Y3In2Al2GaN8 [Cm]
functional: PET-OMAD-S (machine-learned potential)
mean atomic volume: 11.9 Å³/atom

InGaO3 [C2/m]
functional: GGA-PBEsol
mean atomic volume: 11.6 Å³/atom
experimental value: InGaO3 (P63/mmc): volume = 11.42 Å³/atom (diffraction)

Fe2Bi2Pb4O13 [Imm2]
functional: PBE+U
mean atomic volume: 14.8 Å³/atom

Zr5C2N3 [R-3m], +3% biaxial strain in the (0001) plane
functional: GGA-PBEsol
mean atomic volume: 12.7 Å³/atom